DFT results

- S4 Se2 Sn3 (space group C2/m), sheet, 1 layer: rVV10 (remark: doubtful: it includes the strain energy of another functional's geometry) enthalpy of formation -0.3 eV per atom
- tungsten monophosphide (space group P6̄m2): PET-MAD-S 1.6 (machine-learned potential) volume 15 Å³/atom; vs lab value: WP (Pnma): volume 14.39 Å³/atom (diffraction)
- molybdenum rhenium sulfide (MoReS₄) (space group Cm), sheet, 2 layers: PBE+D3(BJ) cleavage energy Ecl 0.6 J/m²
- NiAs-type manganese monoarsenide: PBEsol magnetic moment 1.4 Bohr magnetons per atom; vs lab value: saturation moment per atom 1.7 μB (NiAs type)